Relaxed structures from a DFT study of Re on Sb's site in Sb2S3 (Pnma)

They can include metastable forms and reference structures, such as a clean host or a free molecule. Learned potentials proposed many of the starting structures, and made any amorphous part.

A periodic cell (1 Re, 36 S and 23 Sb atoms, charge +3, net moment 1 μB), relaxed in DD-RSH-CAM with forces of up to 0.31 eV/Å left:
60
Lattice="0 0 -11.2231 0 -11.4668 0 -11.522 0 0" pbc="T T T"
Sb -5.727 -6.933 -10.411
Sb -1.854 -6.847 -10.384
Sb -9.62 -6.837 -10.349
S -5.789 -1.548 -10.184
S -1.891 -1.485 -10.162
S -9.711 -1.459 -10.092
S -5.779 -9.229 -9.526
Sb -0.034 -2.97 -9.458
S -1.691 -8.989 -9.158
S -9.821 -8.993 -9.148
Sb -3.822 -2.633 -8.963
Sb -7.759 -2.623 -8.929
S -3.882 -6.285 -8.669
S -11.504 -6.183 -8.689
S -7.638 -6.281 -8.648
Re 0.001 -8.322 -7.49
S -7.693 -0.606 -7.408
S -3.845 -0.621 -7.428
Sb -7.761 -8.314 -7.198
Sb -3.78 -8.318 -7.195
S -9.649 -3.497 -6.672
S -1.866 -3.523 -6.684
S -5.764 -3.481 -6.642
S -11.494 -10.279 -6.537
S -1.718 -7.431 -6.069
S -9.812 -7.445 -6.05
S -5.744 -7.278 -5.832
Sb -5.764 -1.155 -5.848
Sb -9.473 -1.387 -5.503
Sb -2.05 -1.401 -5.543
Sb 0.001 -4.681 -4.968
Sb -7.636 -4.64 -4.948
Sb -3.87 -4.64 -4.943
S -3.861 -10.055 -4.485
S -0.011 -10.291 -4.433
S -7.67 -10.048 -4.442
S -7.736 -2.332 -3.959
S -3.771 -2.328 -3.968
S 0 -2.447 -3.896
Sb -5.76 -8.817 -3.408
Sb -1.964 -8.898 -3.33
Sb -9.534 -8.906 -3.205
S -9.573 -5.269 -3.176
S -1.943 -5.262 -3.177
S -5.757 -5.048 -3.194
S -9.662 -10.953 -1.755
S -1.879 -10.896 -1.768
Sb -9.529 -3.255 -1.761
Sb -1.977 -3.238 -1.759
S -5.739 -10.915 -1.699
Sb -5.76 -3.125 -1.43
S -7.766 -8.068 -0.97
S -11.516 -7.965 -0.911
S -3.747 -8.038 -0.904
S -11.513 -4.323 -0.427
S -7.658 -4.309 -0.364
S -3.851 -4.299 -0.365
Sb -7.595 -10.313 -0.057
Sb -0.01 -10.26 -0.077
Sb -3.906 -10.303 -0.04

A periodic cell (1 Re, 36 S and 23 Sb atoms, charge +3, net moment 3 μB), relaxed in DD-RSH-CAM with forces of up to 0.10 eV/Å left:
60
Lattice="0 0 -11.2231 0 -11.4668 0 -11.522 0 0" pbc="T T T"
Sb -9.596 -6.858 -10.359
Sb -5.728 -6.928 -10.396
Sb -1.869 -6.87 -10.412
S -5.79 -1.551 -10.177
S -1.9 -1.472 -10.162
S -9.704 -1.446 -10.095
S -5.785 -9.236 -9.54
Sb -0.035 -2.938 -9.459
S -9.801 -8.994 -9.124
S -1.701 -8.985 -9.142
Sb -3.821 -2.625 -8.951
Sb -7.761 -2.616 -8.92
S -3.889 -6.291 -8.673
S -11.5 -6.143 -8.701
S -7.629 -6.283 -8.64
Re -11.517 -8.203 -7.531
S -7.695 -0.6 -7.4
S -3.847 -0.612 -7.421
Sb -7.759 -8.318 -7.179
Sb -3.777 -8.322 -7.19
S -9.646 -3.49 -6.662
S -1.869 -3.508 -6.673
S -5.766 -3.484 -6.646
S -0.006 -10.39 -6.518
S -9.797 -7.441 -6.016
S -1.736 -7.42 -6.046
S -5.736 -7.272 -5.819
Sb -5.764 -1.163 -5.845
Sb -9.475 -1.372 -5.497
Sb -2.054 -1.38 -5.534
Sb -11.518 -4.677 -4.966
Sb -7.636 -4.643 -4.946
Sb -3.868 -4.643 -4.939
S -0.013 -10.303 -4.483
S -3.872 -10.062 -4.491
S -7.655 -10.037 -4.449
S -7.729 -2.341 -3.953
S -3.78 -2.338 -3.956
S -0.002 -2.453 -3.884
Sb -1.964 -8.922 -3.362
Sb -5.755 -8.791 -3.422
Sb -9.526 -8.905 -3.228
S -9.576 -5.27 -3.174
S -1.943 -5.265 -3.175
S -5.758 -5.069 -3.19
S -9.68 -10.941 -1.775
S -1.875 -10.905 -1.774
Sb -9.529 -3.253 -1.763
Sb -1.979 -3.239 -1.762
S -5.732 -10.916 -1.705
Sb -5.758 -3.151 -1.432
S -7.779 -8.074 -0.99
S -11.507 -7.979 -0.906
S -3.742 -8.038 -0.9
S -11.511 -4.312 -0.421
S -7.665 -4.316 -0.358
S -3.844 -4.311 -0.354
Sb -7.579 -10.315 -0.067
Sb -0.015 -10.284 -0.095
Sb -3.909 -10.307 -0.041

A periodic cell (1 Re, 36 S and 23 Sb atoms, charge -4), relaxed in DD-RSH-CAM:
60
Lattice="0 0 -11.2231 0 -11.4668 0 -11.522 0 0" pbc="T T T"
Sb -5.84 -7.043 -10.43
Sb -1.835 -6.822 -10.302
Sb -9.663 -6.856 -10.228
S -9.643 -1.645 -10.173
S -1.919 -1.719 -10.136
S -5.804 -1.583 -10.125
S -5.912 -9.333 -9.491
Sb -11.516 -2.809 -8.822
Sb -3.871 -2.661 -8.827
Sb -7.737 -2.622 -8.836
S -9.819 -8.92 -8.727
S -1.606 -8.911 -8.7
S -3.975 -6.307 -8.676
S -7.551 -6.278 -8.595
S -11.491 -6.221 -8.521
S -0.024 -0.686 -7.517
S -7.725 -0.551 -7.434
S -3.851 -0.613 -7.435
Sb -3.759 -8.361 -7.325
Re -11.493 -8.129 -7.188
Sb -7.766 -8.357 -7.127
S -1.919 -3.447 -6.665
S -9.614 -3.407 -6.614
S -5.787 -3.403 -6.613
S -1.841 -7.262 -6.013
S -9.632 -7.225 -5.899
S -5.641 -7.033 -5.774
Sb -1.918 -1.17 -5.709
Sb -9.694 -0.915 -5.712
Sb -5.814 -1.189 -5.564
S -11.348 -9.944 -5.471
Sb -11.46 -4.496 -4.909
Sb -7.73 -4.5 -4.897
Sb -3.858 -4.591 -4.811
S -7.791 -10.05 -4.609
S -3.831 -10.107 -4.62
S -3.843 -2.255 -3.943
S -0.037 -2.26 -3.927
S -7.674 -2.237 -3.916
Sb -9.78 -8.944 -3.812
Sb -5.233 -8.268 -3.684
Sb -2.342 -8.312 -3.744
S -9.59 -5.115 -3.16
S -1.923 -5.153 -3.149
S -5.759 -5.081 -3.118
S -9.863 -10.996 -2.006
S -1.898 -10.994 -1.712
S -5.527 -10.885 -1.635
Sb -9.567 -3.164 -1.499
Sb -1.918 -3.227 -1.454
Sb -5.744 -3.112 -1.51
S -7.864 -8.096 -0.818
S -11.513 -7.985 -0.695
S -3.603 -8.102 -0.59
S -11.479 -4.421 -0.395
S -7.645 -4.339 -0.376
Sb -11.474 -10.412 -0.267
S -3.853 -4.375 -0.347
Sb -7.419 -10.356 -0.091
Sb -3.677 -10.47 -0.025

A periodic cell (36 S and 24 Sb atoms), relaxed in DD-RSH-CAM with forces of up to 0.11 eV/Å left:
60
Lattice="0 0 -11.2231 0 -11.4668 0 -11.522 0 0" pbc="T T T"
Sb -7.721 -10.28 -11.218
Sb -3.892 -10.256 -11.208
Sb -0.049 -10.274 -11.222
Sb -9.598 -6.923 -10.491
Sb -5.76 -6.911 -10.447
Sb -1.923 -6.899 -10.439
S -9.634 -1.446 -10.141
S -5.786 -1.431 -10.135
S -1.935 -1.44 -10.142
S -5.764 -9.159 -9.479
S -1.941 -9.152 -9.476
S -9.615 -9.143 -9.464
Sb -7.703 -2.52 -8.886
Sb -3.862 -2.516 -8.894
Sb -0.024 -2.535 -8.897
S -7.67 -6.261 -8.724
S -3.845 -6.255 -8.71
S -0.026 -6.251 -8.721
S -0.002 -0.556 -7.35
S -3.848 -0.551 -7.341
S -7.7 -0.549 -7.345
Sb -11.518 -8.24 -7.199
Sb -7.675 -8.236 -7.188
Sb -3.84 -8.235 -7.164
S -9.603 -3.44 -6.584
S -5.763 -3.433 -6.587
S -1.925 -3.439 -6.586
S -9.594 -7.167 -5.938
S -5.754 -7.177 -5.908
S -1.916 -7.18 -5.912
Sb -9.63 -1.184 -5.63
Sb -5.774 -1.196 -5.596
Sb -1.921 -1.189 -5.624
Sb -11.516 -4.541 -4.847
Sb -7.669 -4.545 -4.842
Sb -3.822 -4.548 -4.843
S -7.718 -10.028 -4.537
S -3.873 -10.02 -4.518
S -0.031 -10.037 -4.54
S -7.684 -2.302 -3.863
S -3.846 -2.3 -3.868
S -0.003 -2.299 -3.877
Sb -9.635 -8.965 -3.286
Sb -5.795 -8.952 -3.272
Sb -1.951 -8.952 -3.268
S -9.599 -5.179 -3.113
S -5.752 -5.202 -3.105
S -1.913 -5.179 -3.112
S -9.624 -10.922 -1.726
S -5.797 -10.927 -1.724
S -1.931 -10.927 -1.729
Sb -9.581 -3.209 -1.568
Sb -5.748 -3.203 -1.607
Sb -1.914 -3.205 -1.57
S -7.708 -8.025 -0.965
S -3.863 -8.034 -0.994
S -0.005 -8.023 -0.967
S -11.511 -4.28 -0.303
S -7.659 -4.279 -0.316
S -3.827 -4.272 -0.317

A periodic cell (1 Re, 36 S and 23 Sb atoms, charge +4, net moment 2 μB), relaxed in HSE06:
60
Lattice="0 0 -11.2231 0 -11.4668 0 -11.522 0 0" pbc="T T T"
Sb -9.582 -6.953 -10.446
Sb -5.783 -6.911 -10.356
Sb -1.907 -6.923 -10.441
S -5.784 -1.539 -10.158
S -1.899 -1.482 -10.178
S -9.719 -1.447 -10.05
S -5.742 -9.256 -9.554
Sb -0.049 -2.945 -9.448
S -9.835 -9.023 -9.114
S -1.726 -8.994 -9.104
Sb -3.829 -2.606 -8.951
Sb -7.765 -2.604 -8.888
S -7.627 -6.32 -8.663
S -3.915 -6.305 -8.666
S -11.47 -6.176 -8.714
Re -0.081 -8.145 -7.518
S -7.684 -0.591 -7.379
S -3.824 -0.611 -7.399
Sb -7.857 -8.367 -7.223
Sb -3.819 -8.36 -7.246
S -1.854 -3.53 -6.65
S -11.413 -10.288 -6.563
S -9.637 -3.493 -6.644
S -5.757 -3.47 -6.625
S -1.746 -7.42 -6.114
S -9.821 -7.411 -6.031
S -5.791 -7.283 -5.861
Sb -5.748 -1.149 -5.837
Sb -9.454 -1.387 -5.474
Sb -2.014 -1.414 -5.515
Sb -11.496 -4.664 -4.932
Sb -7.633 -4.612 -4.931
Sb -3.861 -4.629 -4.919
S -11.479 -10.257 -4.523
S -7.662 -10.039 -4.468
S -3.866 -9.944 -4.472
S -11.516 -2.449 -3.859
S -7.718 -2.323 -3.926
S -3.752 -2.329 -3.945
Sb -5.792 -8.645 -3.592
Sb -9.535 -8.904 -3.3
Sb -2.01 -8.868 -3.192
S -1.936 -5.277 -3.161
S -5.75 -5.064 -3.179
S -9.56 -5.265 -3.149
S -9.661 -10.949 -1.81
S -1.84 -10.943 -1.846
S -5.747 -10.863 -1.709
Sb -9.522 -3.262 -1.729
Sb -1.977 -3.267 -1.723
Sb -5.756 -3.168 -1.416
S -7.8 -8.07 -0.923
S -3.674 -8.058 -0.944
S -0.002 -8.009 -0.885
S -11.499 -4.331 -0.401
S -7.666 -4.313 -0.32
S -3.851 -4.33 -0.332
Sb -11.506 -10.363 -0.168
Sb -7.57 -10.346 -0.068
Sb -3.951 -10.329 -0.056

A periodic cell (1 Re, 36 S and 23 Sb atoms, net moment 2 μB), relaxed in DD-RSH-CAM:
60
Lattice="0 0 -11.2231 0 -11.4668 0 -11.522 0 0" pbc="T T T"
Sb -5.769 -7.017 -10.525
Sb -9.702 -6.937 -10.194
Sb -1.86 -6.894 -10.23
S -9.622 -1.531 -10.171
S -5.765 -1.491 -10.15
S -1.926 -1.522 -10.18
S -5.753 -9.311 -9.569
Sb -7.699 -2.566 -8.894
Sb -3.837 -2.571 -8.909
Sb -0.015 -2.622 -8.927
S -9.858 -9.021 -8.796
S -1.659 -8.986 -8.826
S -3.944 -6.29 -8.665
S -7.556 -6.323 -8.637
S -0.029 -6.21 -8.507
S -7.686 -0.583 -7.369
S -3.819 -0.589 -7.371
S 0 -0.633 -7.414
Sb -3.711 -8.312 -7.26
Sb -7.74 -8.338 -7.222
Re -0.007 -8.177 -7.173
S -9.591 -3.468 -6.618
S -5.746 -3.458 -6.608
S -1.908 -3.473 -6.602
S -9.615 -7.27 -5.938
S -1.885 -7.245 -5.932
S -5.764 -7.18 -5.769
Sb -9.602 -1.222 -5.668
Sb -1.887 -1.213 -5.672
Sb -5.744 -1.24 -5.607
S 0 -9.741 -5.201
Sb -11.504 -4.567 -4.873
Sb -7.65 -4.57 -4.858
Sb -3.822 -4.566 -4.865
S -7.652 -9.993 -4.505
S -3.877 -10.017 -4.473
S -11.511 -2.339 -3.884
S -7.673 -2.309 -3.895
S -3.836 -2.315 -3.884
Sb -9.631 -8.736 -3.677
Sb -1.87 -8.862 -3.563
Sb -5.758 -8.58 -3.634
S -9.574 -5.227 -3.138
S -5.748 -5.183 -3.114
S -1.91 -5.225 -3.141
S -1.736 -10.946 -2.063
S -9.673 -10.922 -2.002
S -5.859 -10.903 -1.746
Sb -9.572 -3.28 -1.555
Sb -1.895 -3.274 -1.571
Sb -5.738 -3.231 -1.543
S -7.84 -8.008 -0.884
S -3.719 -8.084 -0.838
S -11.516 -8.027 -0.733
Sb -0.024 -10.438 -0.373
Sb -7.786 -10.346 -0.274
S -11.492 -4.387 -0.338
S -7.647 -4.347 -0.303
S -3.82 -4.349 -0.321
Sb -4.099 -10.342 -0.041

A periodic cell (1 Re, 36 S and 23 Sb atoms, charge +4, net moment 2 μB), relaxed in DD-RSH-CAM:
60
Lattice="0 0 -11.2231 0 -11.4668 0 -11.522 0 0" pbc="T T T"
Sb -9.591 -6.929 -10.437
Sb -5.778 -6.91 -10.366
Sb -1.91 -6.912 -10.42
S -5.78 -1.534 -10.168
S -1.894 -1.473 -10.18
S -9.709 -1.442 -10.073
S -5.755 -9.25 -9.54
Sb -0.041 -2.937 -9.451
S -9.829 -9.013 -9.114
S -1.716 -9.01 -9.119
Sb -7.751 -2.608 -8.914
Sb -3.816 -2.606 -8.944
S -7.63 -6.306 -8.661
S -3.906 -6.302 -8.665
S -11.492 -6.171 -8.714
Re -0.042 -8.166 -7.518
S -7.682 -0.596 -7.386
S -3.821 -0.601 -7.4
Sb -7.797 -8.356 -7.218
Sb -3.786 -8.36 -7.231
S -9.636 -3.502 -6.651
S -1.857 -3.526 -6.659
S -5.753 -3.472 -6.633
S -11.461 -10.306 -6.539
S -1.734 -7.414 -6.096
S -9.816 -7.43 -6.048
S -5.776 -7.288 -5.857
Sb -5.748 -1.149 -5.831
Sb -9.457 -1.384 -5.497
Sb -2.028 -1.408 -5.517
Sb -11.507 -4.666 -4.937
Sb -7.631 -4.627 -4.936
Sb -3.858 -4.628 -4.934
S -11.513 -10.272 -4.504
S -7.672 -10.037 -4.47
S -3.866 -9.962 -4.467
S -11.515 -2.449 -3.858
S -7.716 -2.326 -3.944
S -3.763 -2.329 -3.945
Sb -5.797 -8.691 -3.535
Sb -9.546 -8.902 -3.275
Sb -2.011 -8.86 -3.205
S -9.559 -5.272 -3.156
S -1.938 -5.281 -3.167
S -5.744 -5.075 -3.184
S -9.665 -10.949 -1.799
S -1.853 -10.931 -1.823
S -5.755 -10.872 -1.716
Sb -9.524 -3.262 -1.74
Sb -1.975 -3.262 -1.739
Sb -5.752 -3.178 -1.425
S -7.803 -8.061 -0.921
S -3.7 -8.048 -0.945
S -0.005 -7.994 -0.892
S -11.502 -4.329 -0.408
S -7.662 -4.321 -0.323
S -3.842 -4.328 -0.331
Sb -11.517 -10.336 -0.14
Sb -7.583 -10.341 -0.066
Sb -3.947 -10.32 -0.055
